We ran mBEEF on the AlFe2Zn(100) surface [I-4m2] (7.2 Å film) and found that its net spin moment is 1.26 Bohr magnetons per atom. When a (110) film of CaLaZnIn (about 8 Å thick, with Eu for the outermost Ca) is calculated with HSE06, the net spin moment is 1.21 Bohr magnetons per atom. When iron [P6/mmm] is calculated with r2SCAN (remark: doubtful: it relaxed to a cell whose proportions differ from the given one's by over 8%), the net spin moment is 2.85 Bohr magnetons per atom. Experimentally, Fe (bcc α) has a saturation moment per atom of 2.2 μB. When Ni6PdPt2 [P4_2/mnm] is calculated with PBEsol, the net spin moment is 0.57 Bohr magnetons per atom. When the MnPrSi(100) surface [P4/nmm] (3.9 Å film) is calculated with r2SCAN+SOC, the net spin moment is 2.04 Bohr magnetons per atom. When a (100) film of BaSrAu4 (about 7 Å thick ({11-20} on the underlying hexagonal axes), with Ni for the outermost Au) is calculated with HSE06, the net spin moment is 0.36 Bohr magnetons per atom. When Fe8V [I4/mmm] is calculated with PBEsol (remark: doubtful), the net spin moment is 1.75 Bohr magnetons per atom. We ran PBEsol on the O5S2Sm2Ti2(101) surface [I4/mmm] (3.7 Å film) and found that its net spin moment is 0.91 Bohr magnetons per atom. We ran LDA on the AlCoCu3(110) surface [I4mm] (3.8 Å film) and found that its net spin moment is 0.35 Bohr magnetons per atom. When the Ni2Pd(10-10) surface [P-3m1] (4.5 Å film) is calculated with vdW-DF2, the net spin moment is 0.56 Bohr magnetons per atom. We ran r2SCAN on the (110) surface of Pt3Ni2Au [P4/mmm] (7.7 Å film) and found that its net spin moment is 0.48 Bohr magnetons per atom. We ran HSE06 on a slab model of the (11-20) surface of As2BeK2Rb2 (about 8 Å thick (on the ordered crystal's own axes), with Fe for the outermost Be) and found that its net spin moment is 0.38 Bohr magnetons per atom. When cobalt chromate [Cmcm] is calculated with r2SCAN+rVV10, the net spin moment is 0.50 Bohr magnetons per atom. We ran HSE06 on the Fe2MnNi(11-20) surface [P-6m2] (4.9 Å film) and found that its net spin moment is 2.70 Bohr magnetons per atom. When AlCo2Cu2 [I4/mmm] is calculated with PBEsol, the net spin moment is 0.25 Bohr magnetons per atom. When EuZn2Ge2 [I4/mmm] is calculated with HSE06, the net spin moment is 1.42 Bohr magnetons per atom. In the lab, it shows a saturation moment per atom of 1.32 μB (powder, in a saturating field, 2 K, magnetization at 5.5 T).